DFT-PBE run on HfSSe, sheet, +0.8% uniaxial strain along a shortest lattice vector finished: directionally averaged hole effective mass (harmonic mean) = 0.198 mₑ, strain energy Es = 0.581 meV atom⁻¹, σ2D (uniaxial, tensile positive) = 0.583 N/m
CHGNet 0.3.0+D3(BJ) (machine-learned potential) run on ordered W0.5Mo0.5S2 in P-3m1, trigonal, (0001)-plane biaxial strain: -1% finished: mean atomic volume = 17.4 A^3/atom
DFT-PBEsol run on zinc blende AlP in F-43m, cubic, (110)-plane biaxial strain: -1% finished: mean atomic volume = 20.3 A^3/atom
DFT-r2SCAN run on La3YO6 in Cm finished: mean atomic volume = 15.7 A^3/atom
WC run on SiO2 in I-4m2, tetragonal, (100)-plane biaxial strain: -0.75% finished: electron band mass = 0.93 mₑ; vs measured: SiO2 (amorphous): electron mass = 0.5 m_e (film, tunnelling effective mass, thermally grown thin oxide, Fowler-Nordheim tunnelling)
DFT-PBEsol run on InGaAlP3 in Imm2, orthorhombic (remark: doubtful) finished: electron band mass = 0.16 mₑ
DFT-r2SCAN run on ScGeBiTe4, ultrathin sheet finished: length of lattice vector a = 4.269 Å, mean nearest-neighbour distance = 2.963 Å, thickness between the outermost atoms = 10.68 Å
DFT-PBE run on NbWCo6 in P-6m2 finished: E_form = -0.13 eV/atom
DFT-r2SCAN run on ordered Mg0.5Zn0.5O in P-4m2, tetragonal (remark: without LO-TO splitting) finished: highest Γ-point phonon frequency = 541 cm-1
DFT-PBE run on PdFe2 in Fmmm, orthorhombic finished: ρ = 9.105 g cm⁻³, mean nearest-neighbour distance = 2.616 Å, b lattice parameter = 3.750 Å, Pd-site bond length averaged over the 8 nearest neighbours = 2.667 Å
GLLB-SC run on FeSi-type RuSi in P213, cubic finished: calculated bandgap = 0.31 eV; vs measured: band gap = 0.31 eV (activated resistivity)
rVV10 run on ZrSnTe4 in P-3m1, trigonal, (0001)-plane biaxial strain: +0.5% finished: density of states within about 0.2 eV of the Fermi energy = 0.396 states/eV per atom
DFT (LDA) run on Na2MgHg in P63/mmc finished: ρ = 4.563 g cm⁻³, mean nearest-neighbour distance = 2.963 Å, length of lattice vector a = 4.922 Å, length of lattice vector c = 9.398 Å, Hg-site bond length averaged over the 11 nearest neighbours = 3.119 Å
SevenNet-l3i5 (machine-learned potential) run on hexagonal K3Sb, (0001)-plane biaxial strain: +1% finished: lowest optical-branch frequency at the BZ center (negative for an imaginary mode) = 30.33 cm-1
DFT-r2SCAN run on SrZrSe3 in P63/mmc, at 1.5 GPa finished: length of lattice vector a = 7.016 Å, length of lattice vector c = 6.332 Å, ρ = 5.116 g cm⁻³, mean nearest-neighbour distance = 2.832 Å, minimum distance from Zr to its nearest neighbors = 2.663 Å, longest Zr–neighbour distance in the first coordination sphere = 2.663 Å
DFT-r2SCAN run on PtCu5 in Cmmm, orthorhombic, uniaxially strained by +1% along [001] finished: density of states within about 0.2 eV of the Fermi energy = 0.294 states/eV per atom, strain energy Es = 0.382 meV atom⁻¹, stress along the uniaxial loading direction (positive for tension) = 1.117 GPa
PET-OMat-S (machine-learned potential) run on ThBi in Pm-3m, cubic finished: E_form = -0.50 eV/atom
DFT-PBEsol run on TiSn2S6, ultrathin sheet finished: electron affinity χ = 5.83 eV
SCAN run on ordered Sn0.5Si0.5O2 in Cmmm, orthorhombic, (001) plane strained biaxially by -3%, remaining dimensions unchanged finished: strain energy Es = 36.74 meV atom⁻¹, direction-averaged in-plane stress σip (positive for tension) = -20.85 GPa
DFT-r2SCAN run on ZrSiO4 in F-43m, at 5 GPa (remark: without LO-TO splitting) finished: highest Γ-point phonon frequency = 1132 cm-1; vs measured: ZrSiO4 (zircon, tetragonal, I41/amd) at ambient pressure: highest zone-centre phonon = 1008 cm⁻¹ (Raman spectroscopy)
DFT (LDA) run on NaBrF in I4/mmm, tetragonal (remark: doubtful) finished: lowest optical-branch frequency at the BZ center (negative for an imaginary mode) = 56.17 cm-1
PET-OMat-S (machine-learned potential) run on Pt10HgPbSi2 in Pmmm, orthorhombic finished: Hill shear modulus = 47.07 GPa, VRH Young's modulus = 129.9 GPa
SevenNet-0 (machine-learned potential) run on TiGe2O6 in C222, orthorhombic finished: lowest optical-branch frequency at the BZ center (negative for an imaginary mode) = -66.83 cm-1
rev-vdW-DF2 run on ZrH4 in Cmcm, orthorhombic finished: E_form = -0.18 eV/atom